Simulation summary

Task: estimate the r2SCAN meta-GGA result for Ni3Sn4 [C2/m, no. 12].
Answer: shear modulus 55.4 GPa, Young's modulus 143 GPa, Poisson ratio 0.29, density 8.71 g/cm³, hydrostatic bulk modulus 112 GPa and universal anisotropy index 0.38
When Ni3Sn4 (C2/m) is measured, the shear modulus is 50 GPa (293 K, from Young's modulus and Poisson's ratio measured in compression), the Young's modulus is 118.4 GPa (polycrystal, ultrasonic pulse-echo), the Poisson's ratio is 0.33 (monoclinic) and the density is 8.64 g/cm³.